{"compound": "HfZrSn2S8", "space_group": "C2/m", "system": "+1% uniaxial strain along [010], other dimensions held", "method": "r2SCAN", "remark": "doubtful", "hole effective mass m_h* harmonically averaged over directions [mₑ]": 0.776}
{"compound": "MnNi2TiO6", "space_group": "R3", "method": "PBEsol", "hole effective mass m_h* harmonically averaged over directions [mₑ]": 1.432, "largest atomic spin magnetic moment [μB]": 2.359}
{"compound": "Al4PAs2Sb", "space_group": "Pmm2", "system": "+1% biaxial strain in the (001) plane", "method": "LDA", "hole effective mass m_h* harmonically averaged over directions [mₑ]": 0.367}
{"compound": "CdZn5S6", "space_group": "P3m1", "system": "+3% biaxial strain in the (0001) plane", "method": "PBEsol+D3", "hole effective mass m_h* harmonically averaged over directions [mₑ]": 0.531}
{"compound": "Ag2Nb8O21", "space_group": "C2/m", "method": "PBEsol", "remark": "doubtful", "hole effective mass m_h* harmonically averaged over directions [mₑ]": 2.314}
{"compound": "La2ScAlO6", "space_group": "I4/m", "system": "+0.8% biaxial strain in the (001) plane", "method": "r2SCAN", "remark": "doubtful", "hole effective mass m_h* harmonically averaged over directions [mₑ]": 1.125}
{"compound": "SnGe2SiO8", "space_group": "Cmm2", "system": "+1% biaxial strain in the (001) plane", "method": "vdW-DF-cx", "hole effective mass m_h* harmonically averaged over directions [mₑ]": 1.440}
{"compound": "ordered Sn0.25Si0.75O2", "space_group": "P3m1", "method": "revTPSS", "hole effective mass m_h* harmonically averaged over directions [mₑ]": 2.101}
{"compound": "PZT 50/50", "space_group": "P4mm", "method": "r2SCAN", "hole effective mass m_h* harmonically averaged over directions [mₑ]": 0.544}
{"compound": "GeSi2O6", "space_group": "C222", "system": "+1.5% biaxial strain in the (001) plane", "method": "PBEsol", "remark": "doubtful", "hole effective mass m_h* harmonically averaged over directions [mₑ]": 2.774}
{"compound": "SrHfTa2O8", "space_group": "Cm", "system": "-1.5% biaxial strain in the (001) plane", "method": "PBE", "hole effective mass m_h* harmonically averaged over directions [mₑ]": 2.275}
{"compound": "orthorhombic germanium monosulfide", "space_group": "Pnma", "system": "+2.4% biaxial strain in the (100) plane", "method": "rev-vdW-DF2", "remark": "doubtful", "hole effective mass m_h* harmonically averaged over directions [mₑ]": 0.540, "observed": "unstrained GeS (orthorhombic layered, Pnma): hole mass 1.59 m_e (along b, 77 K, ARPES)"}
{"compound": "GeSiO4", "space_group": "P-6m2", "method": "PBE", "remark": "doubtful", "hole effective mass m_h* harmonically averaged over directions [mₑ]": 1.858}
{"compound": "Ag6SiMoO8", "space_group": "R3", "system": "+2.25% biaxial strain in the (10-10) plane, other dimensions held", "method": "PBE", "hole effective mass m_h* harmonically averaged over directions [mₑ]": 3.863, "energy difference ΔE with respect to the unstrained lattice [meV per atom]": 4.811, "average in-plane stress (tensile positive) [GPa]": 2.367}
{"compound": "ordered MoSe1.25S0.75", "space_group": "Cm", "system": "-0.5% uniaxial strain along [010]", "method": "r2SCAN+D3(BJ)", "hole effective mass m_h* harmonically averaged over directions [mₑ]": 0.862, "energy difference ΔE with respect to the unstrained lattice [meV per atom]": 0.317, "applied uniaxial stress (σ > 0 for tension) [GPa]": -0.944}
{"compound": "yttrium tantalate", "space_group": "P-4m2", "system": "at 4.5 GPa", "method": "PBE", "hole effective mass m_h* harmonically averaged over directions [mₑ]": 1.342}
{"compound": "KTaO3", "space_group": "Pm-3m", "system": "-4.5% uniaxial strain along [111], other dimensions held", "method": "rVV10", "remark": "doubtful", "hole effective mass m_h* harmonically averaged over directions [mₑ]": 1.484}
{"compound": "InGaAlP3", "space_group": "P3m1", "method": "PBEsol", "hole effective mass m_h* harmonically averaged over directions [mₑ]": 0.236, "arithmetic mean of the Voigt and Reuss shear moduli [GPa]": 42.06, "isotropic Young's modulus in the Voigt–Reuss–Hill (VRH) scheme [GPa]": 107.0, "c11 [GPa]": 140.1, "c12 [GPa]": 48.88}
{"compound": "magnesium metagermanate", "space_group": "C2/m", "method": "PBE", "hole effective mass m_h* harmonically averaged over directions [mₑ]": 3.013}
{"compound": "AlB7N8", "space_group": "Cm", "system": "at 1 GPa", "method": "PBE+D3(BJ)", "remark": "doubtful", "hole effective mass m_h* harmonically averaged over directions [mₑ]": 1.074}
{"compound": "ordered InSe0.5S0.5", "space_group": "Pmn21", "method": "mBJ", "hole effective mass m_h* harmonically averaged over directions [mₑ]": 0.686}
{"compound": "WMoSe4", "system": "sheet, +1% biaxial strain in its plane", "method": "PW91", "hole effective mass m_h* harmonically averaged over directions [mₑ]": 0.526}
{"compound": "YLaAl2O6", "space_group": "P-3m1", "method": "revPBE", "hole effective mass m_h* harmonically averaged over directions [mₑ]": 1.834}
{"compound": "Li2PbWO6", "space_group": "P4/m", "method": "WC", "remark": "doubtful: the gap is so narrow that the bands may be inverted", "hole effective mass m_h* harmonically averaged over directions [mₑ]": 1.780}
{"compound": "ScGa3O6", "space_group": "Cm", "system": "+3% biaxial strain in the (001) plane", "method": "mBJ", "remark": "doubtful", "hole effective mass m_h* harmonically averaged over directions [mₑ]": 1.562}
{"compound": "ScCu2InO4", "space_group": "C2/m", "system": "+3% biaxial strain in the (010) plane", "method": "r2SCAN", "remark": "doubtful", "hole effective mass m_h* harmonically averaged over directions [mₑ]": 3.866}
{"compound": "Pb4S2SeTe", "space_group": "Pm", "method": "rev-vdW-DF2", "remark": "doubtful", "hole effective mass m_h* harmonically averaged over directions [mₑ]": 0.362}
{"compound": "CdZn3Te4", "space_group": "Cm", "system": "at 12 GPa", "method": "PBE+D3(BJ)", "hole effective mass m_h* harmonically averaged over directions [mₑ]": 0.215}
{"compound": "calcium cyanamide", "space_group": "R-3m", "system": "-1.2% uniaxial strain along [11-20]", "method": "PBE", "hole effective mass m_h* harmonically averaged over directions [mₑ]": 0.869, "energy difference ΔE with respect to the unstrained lattice [meV per atom]": 0.589, "applied uniaxial stress (σ > 0 for tension) [GPa]": -0.936}
{"compound": "zinc silicon nitride", "space_group": "P3m1", "method": "optB88-vdW", "hole effective mass m_h* harmonically averaged over directions [mₑ]": 0.614, "arithmetic mean of the Voigt and Reuss shear moduli [GPa]": 91.50, "isotropic Young's modulus in the Voigt–Reuss–Hill (VRH) scheme [GPa]": 231.2, "c11 [GPa]": 290.5, "c12 [GPa]": 104.2}
{"compound": "In2GaAlO6", "space_group": "R3", "system": "+3% biaxial strain in the (0001) plane", "method": "r2SCAN+D4", "hole effective mass m_h* harmonically averaged over directions [mₑ]": 1.780}
{"compound": "In2Ga2Al3As7", "space_group": "I-4m2", "method": "PBEsol", "hole effective mass m_h* harmonically averaged over directions [mₑ]": 0.117}